Simulation summary

According to r²SCAN+U, FeO (space group P3$_1$21) has a volume of 10.4 Å³ per atom. In the lab, FeO (R-3m) shows a volume of 10.05 Å³/atom (10 K, diffraction).

According to r2SCAN, ReCo$_2$Pd$_2$ (space group I4/mmm) has a magnetic moment of 0.00 μB per atom.

At the r²SCAN+rVV10 level, MnSiN2 (space group P-4m2) shows a volume of 10.3 Å³ per atom. Experimentally, MnSiN2 (Pna21) has a volume of 10.89 Å³/atom (diffraction).

According to PBE, Mn4FeSb5 (space group Cmcm) has a density of 7.57 g/cm³, an energy above competing phases of 28 meV/atom, a cohesive energy of 3.38 eV/atom and a states at Fermi level of 0.63 per eV per atom.

According to r²SCANh, ZnBeSe$_2$ (space group I$\bar{4}$2d) has a calculated least direct gap of 3.71 eV, a density of 4.87 g/cm³ and an energy above competing phases of 10 meV/atom.

According to HSE06, NaGa$_2$H$_7$ (space group C2) has a calculated band gap of 5.68 eV.

At the PBE level, LiEuAs (space group P-62m) shows a density of 5.76 g/cm³, an energy above competing phases of -61 meV/atom, a cohesive energy of 3.22 eV/atom and a states at Fermi level of 0.14 per eV per atom.

According to r2SCAN, Os$_4$Be$_2$Si$_3$ (space group I4mm) has a calculated band gap of 0.00 eV.

At the r²SCAN+rVV10 level, Tl4Ba3O5 (space group R3m) shows a volume of 21.7 Å³ per atom.

According to r2SCAN, NaAu2Ga2 (space group I4/mmm) has a formation energy of -0.30 eV per atom.

According to r2SCAN, Ag$_2$NiO$_2$ (space group C2/m) has a density of 8.52 g/cm³, an energy above competing phases of 34 meV/atom, a cohesive energy of 3.82 eV/atom and a states at Fermi level of 0.32 per eV per atom.

At the r²SCAN+rVV10 level, NaTiF5 (space group P21/m) shows an energy above competing phases of 55 meV/atom.

At the r²SCAN+rVV10 level, PbEuSe$_2$ (space group R$\bar{3}$m) shows a volume of 28.9 Å³ per atom.

At the r2SCAN level, Li$_7$Ti$_2$Ag$_6$ (space group I4/mmm) shows a magnetic moment of 0.00 μB per atom.

According to r²SCAN+rVV10, NaTl$_2$AlF$_6$ (space group Fm$\bar{3}$m) has a volume of 14.0 Å³ per atom.

At the HSE06 level, YSeCl$_7$ (space group R3) shows a calculated least direct gap of 3.22 eV.

At the PBE level, Li2Y3Mn2Te8 (space group R-3m) shows a density of 4.82 g/cm³, an energy above competing phases of 178 meV/atom, a cohesive energy of 3.68 eV/atom and a states at Fermi level of 0.30 per eV per atom.

At the PBE level, LiZnPS$_4$ (space group I$\bar{4}$) shows a density of 2.50 g/cm³, an energy above competing phases of -9 meV/atom and a cohesive energy of 3.31 eV/atom.

According to r2SCAN, MgCuAlH$_6$ (space group P4$_2$nm) has a magnetic moment of 0.00 μB per atom.

According to r²SCAN+rVV10, Th$_6$O$_6$Te$_5$Cl$_2$ (space group I4mm) has a magnetic moment of 0.00 μB per atom.

At the r2SCAN level, V$_3$BrCl$_5$ (space group P31m) shows a magnetic moment of 0.00 μB per atom.

According to r2SCAN, orthorhombic CsH$_2$AsO$_4$ has a volume of 16.0 Å³ per atom. In experiments on it, the volume is 15.72 Å³/atom (diffraction).

According to PBE, Ce$_2$RuAl$_3$ (space group R$\bar{3}$m) has a density of 6.55 g/cm³, an energy above competing phases of 47 meV/atom, a cohesive energy of 4.79 eV/atom and a states at Fermi level of 1.64 per eV per atom.

According to r2SCAN, Rb2NpF6 (space group Cmcm) has a magnetic moment of 0.00 μB per atom.